Simulation summary

## ordered Ge0.25Si0.75 (space group P-6m2), under biaxial strain of -1% in the (0001) plane
PET-MAD-S 1.6 (machine-learned potential) results
strain-induced change in total energy: 2.649 meV/atom
⟨σ∥⟩ (tension positive): -2.089 GPa

## B2CS (space group I-42d)
PBEsol results
V/N: 8.7 Å³/atom

## ordered FrAu3Se1.5S0.5 (space group Cm)
r²SCAN results
lowest ω_opt(Γ) (< 0 if imaginary): 13.95 cm⁻¹

## W3Te4 (space group P63/m), under uniaxial strain of -1.5% in the [1-100] direction
PBEsol results
V/N: 23.1 Å³/atom

## Nb4B2SnTe (space group P-6m2), uniaxial ε_[11-20] = +2.4%, ε⊥ = 0
r²SCAN results
remark: without LO-TO splitting
highest phonon wavenumber at q = 0 (without LO–TO splitting): 611 cm⁻¹

## ordered MgS0.25Se0.5Te0.25 (space group P-4m2), under uniaxial strain of -0.8% in the [110] direction
EV93 results
average ε∞: 4.382
direction-averaged n(0): 2.093

## AlInBeS4 (space group I-4)
mBEEF results
remark: doubtful
mh* (harmonic average over directions): 2.188 m_e

## AlBa2Si (space group Amm2)
PBEsol results
DOS within ~0.2 eV of EF: 0.849 states/eV per atom
⟨vF⟩: 2.363 10⁵ m/s
G_Hill: 15.72 GPa
Young's modulus (Voigt–Reuss–Hill average): 39.58 GPa
intraband plasma frequency ωp (isotropic average): 2.395 eV
ρ × λ (directional average): 23.61 10⁻¹⁶ Ω m²

## GaAgSi5 (space group P4/mmm)
MACE-MPA-0 (machine-learned potential) results
heat of formation: 0.45 eV atom⁻¹

## magnesium metavanadate (space group C2/m)
r²SCAN results
V/N: 13.0 Å³/atom
measured: volume 11.28 Å³/atom (diffraction)

## MgSrSi (space group P42/mmc)
PET-OMat-S (machine-learned potential) results
heat of formation: -0.10 eV atom⁻¹

## NbSi5C6 (space group P3m1)
PET-MAD-S 1.6 (machine-learned potential) results
G_Hill: 140.6 GPa
Young's modulus (Voigt–Reuss–Hill average): 343.8 GPa
second-order elastic constant C11: 432.2 GPa
second-order elastic constant C12: 104.4 GPa
second-order elastic constant C13: 77.77 GPa
second-order elastic constant C33: 478.0 GPa

## germylrubidium (space group P21/m)
N12 results
transverse acoustic velocity vT in polycrystalline form: 1.577 km/s
elastic Debye temperature θD: 194.4 K

## Sb2SiO5 (space group Cmc21)
r²SCAN results
remark: doubtful: it relaxed to a cell whose proportions differ from the given one's by over 8%; without LO-TO splitting
highest phonon wavenumber at q = 0 (without LO–TO splitting): 1038 cm⁻¹

## aluminum monotelluride (space group Fm-3m), under uniaxial strain of -1.5% in the [001] direction
MS-PBEl results
DOS within ~0.2 eV of EF: 0.427 states/eV per atom
⟨vF⟩: 10.14 10⁵ m/s
strain-induced change in total energy: 1.694 meV/atom
uniaxial tensile stress (negative in compression): -1.657 GPa

## NiPdB2 (space group Pmn21)
r2SCAN+rVV10 results
heat of formation: -0.10 eV atom⁻¹

## ordered Sn0.5Ge0.5TiO3 (space group Pm)
r2SCAN+rVV10 results
remark: doubtful
CBM effective mass: 2.49 m_e

## TlBaO6I (space group P312)
SevenNet-0 (machine-learned potential) results
second-order elastic constant C44: 28.69 GPa
isotropic Poisson ratio (VRH): 0.330
speed of sound (longitudinal, polycrystalline): 4.234 km/s
transverse acoustic velocity vT in polycrystalline form: 2.133 km/s
elastic Debye temperature θD: 275.7 K

## tantalum dioxide (space group P-3m1)
LDA+SOC results
V/N: 12.1 Å³/atom
measured: TaO2 (I41/a): volume 11.31 Å³/atom (diffraction)

## BaSrGa (space group F-43m)
r²SCAN results
density: 3.869 g cm⁻³
mean nearest-neighbour (NN) spacing: 3.450 Å
cell parameter a: 7.968 Å
⟨dNN⟩ (Ga site, 8-fold coordination): 3.450 Å

## ordered Hg0.6Zn0.4Se0.4Te0.6 (space group R3m)
TM results
remark: doubtful: it includes the strain energy of another functional's geometry
heat of formation: -0.19 eV atom⁻¹

## SnPb4SeTe4 (space group C2/m), +2% uniaxial strain along [001]
r²SCAN results
V/N: 33.4 Å³/atom

## Co4NiNb (space group F-43m)
r²SCAN results
remark: doubtful
heat of formation: -0.03 eV atom⁻¹

## K2ThSnSeS3 (space group Pm)
PET-MAD-S 1.6+D3(BJ) (machine-learned potential) results
bulk modulus B0: 37 GPa

## Ag2Y3Ce (space group P4/mmm)
PBEsol results
remark: doubtful: the average over energy may be far from the value at the Fermi level itself, and can even change the other way
DOS within ~0.4 eV of EF: 1.767 states/eV per atom

## ordered In0.25Ga0.25Al0.5P (space group P-42m), uniaxial ε_[001] = +2.4%, ε⊥ = 0
r²SCAN results
calculated lowest direct bandgap: 1.790 eV

## wulfenite (lead molybdate), under 12 GPa
PBEsol results
V/N: 13.0 Å³/atom
measured: PbMoO4 (I41/a) at ambient pressure: volume 14.88 Å³/atom (diffraction)

## Ga2AuLa (space group R-3m), under biaxial strain of +1.5% in the (0001) plane
AM05 results
DOS within ~0.2 eV of EF: 0.462 states/eV per atom
⟨vF⟩: 5.362 10⁵ m/s
strain-induced change in total energy: 4.597 meV/atom
⟨σ∥⟩ (tension positive): 2.430 GPa

## ScRbGeBr6 (space group P312)
r²SCAN results
remark: doubtful: two programs disagree under PBEsol
mh* (harmonic average over directions): 6.218 m_e

## ordered Ge0.2Si0.8C (space group I-4)
PBEsol results
remark: doubtful
κph ∥ c at 300 K: 149.0 W m-1 K-1

## Zn2Ni2La4BC (space group I4/mmm)
PBEsol results
remark: without LO-TO splitting
highest phonon wavenumber at q = 0 (without LO–TO splitting): 779 cm⁻¹

## Mo7Al (space group P4/mmm)
r²SCAN results
lowest ω_opt(Γ) (< 0 if imaginary): 146.6 cm⁻¹